Computed values

TlBiMo2O8 (I222) / r2SCAN / minimum CB to CB+1 separation ΔE_min around the CBM: 0.10 eV / minimum VB1–VB2 splitting over states near the VBM: 0.32 eV / energy of the lowest opposite-spin conduction state above the conduction band minimum: 0.00 eV / absolute VBM offset between spin channels: 0.00 eV
BaMg2Ge2 (P4/nmm) / r2SCAN / average volume per atom: 24.8 A^3/atom; vs lab value: BaMg2Ge2 (I4/mmm): volume 24.71 Å³/atom (diffraction)
KBaNb2N4 (P4mm) / r2SCAN / average volume per atom: 16.8 A^3/atom
CaCu5 (P6/mmm) / isotropic Eliashberg theory in PBEsol / isotropic Eliashberg T_c: 0.0 K
potassium tellurite (K2TeO3) (P-3), temperature: 250 / r2SCAN / r2SCAN-BTE phonon thermal conductivity at 250 K, maximised over all directions: 1.08 W/m-K / κ_L (avg., isotopically pure, 250 K, r2SCAN-BTE): 1.01 W/m-K / Γ_4ph/Γ_total of heat-carrying phonons at 250 K (r2SCAN, BTE): 27 % / phonon mean free path at 50% cumulative lattice thermal conductivity at 250 K (BTE, r2SCAN): 9.5 nm / κ_L along a at 250 K (BTE, r2SCAN): 1.08 W/m-K / r2SCAN lattice thermal conductivity κ_L in the b direction at 250 K from the phonon Boltzmann equation: 1.08 W/m-K
cadmium hydroxyfluoride (Cd(OH)F) (P212121) / r2SCAN / calculated VBM–CBM gap: 2.60 eV
RbCu4PoS2 (P4mm) / r2SCAN / formation energy per atom: -0.39 eV atom⁻¹
Rb2ZrPdAs2 (P-4m2) / HSE06 / E_g^HSE06: 0.65 eV
TiGe2O6 (Cmmm) / r2SCAN / D_calc: 5.50 g/cc / formation energy ΔE_cp relative to the most competing phases: 14 meV/atom / cohesive energy of the solid: 5.58 eV atom⁻¹
SrTaO3 (I4/mcm) / r2SCAN / magnetic moment: 0.00 Bohr magnetons per atom
KBSe2 (Fddd), element: K / a learned potential, harmonic, on a structure that the potential relaxed and DFT didn't / lowest zone-center optical phonon frequency (MLIP, imaginary shown as negative): 29 cm⁻¹ / MLIP highest zone-center phonon frequency without the non-analytical correction: 729 cm⁻¹ / lowest vibrational wavenumber among modes that double the unit cell (machine-learned force field, negative when imaginary): 18 cm⁻¹ / largest imaginary phonon frequency from a machine-learning potential (given as negative, 0 if none): 0 cm⁻¹ / upper limit of the phonon spectrum predicted by an ML potential: 737 cm⁻¹ / average phonon frequency from a machine-learning interatomic potential: 237 cm⁻¹
La3Ta2N6 (I4/mmm) / r2SCAN / average volume per atom: 15.2 A^3/atom; vs lab value: volume 15.38 Å³/atom (293 K, diffraction)
wurtz-stannite Cu2HgSiS4 / HSE06 / formation energy per atom: -0.53 eV atom⁻¹
gallium(III) sulfide (Ga2S3) (Imm2) / PBEsol, of the electrons alone / refractive index n: 2.509 / Δn: 0.046; vs lab value: Ga2S3 (β, monoclinic, Cc): size of the birefringence 0.0239 (single crystal)
Y6NiCu5Si6 (P-62m) / PBEsol / average volume per atom: 17.9 A^3/atom
Zr3Ru2Pd (Cmmm) / PBE / average volume per atom: 17.9 A^3/atom
LiV3Au2H4 (P4/mmm) / r2SCAN / average volume per atom: 10.1 A^3/atom
Ac2MgO4 (I4/mmm) / a calculation of effective masses (r²SCAN on HSE06's structure, without spin-orbit coupling) / minimum eigenvalue of the hole effective-mass tensor: 0.64 m0 / maximum eigenvalue of the hole effective-mass tensor: 4.62 m0 / energy separation to the next band at the valence band maximum: 0.56 eV / minimum CB to CB+1 separation ΔE_min around the CBM: 1.84 eV / minimum VB1–VB2 splitting over states near the VBM: 0.18 eV
Lu2Ni5C3 (P4/mbm) / r2SCAN / calculated VBM–CBM gap: 0.00 eV
FeNiSn4 (I422) / r2SCAN / maximum on-site magnetic moment: 2.47 μ_B / J_s: 0.00 T / abs(P(E_F)): 0.0 % / magnetic energy difference ΔE = E_other − E_FM (lowest-energy other order): -16 meV per magnetic atom
Nb2Te (P4/nmm) / r2SCAN / D_calc: 7.80 g/cc / formation energy ΔE_cp relative to the most competing phases: 6 meV/atom / cohesive energy of the solid: 5.38 eV atom⁻¹ / density of states at the Fermi energy: 0.77 per eV per atom
sodium trichloride (NaCl3) (R-3m) / r²SCAN, of the electrons alone, at long wavelengths / refractive index n: 1.759 / Δn: 0.826
PtI2Br2 (I4/mmm) / rev-vdW-DF2 / average volume per atom: 29.4 A^3/atom
RbNbB2O6 (Pmn21) / r²SCAN, averaged at 300 K / mean hole effective mass m_h*: 2.34 m0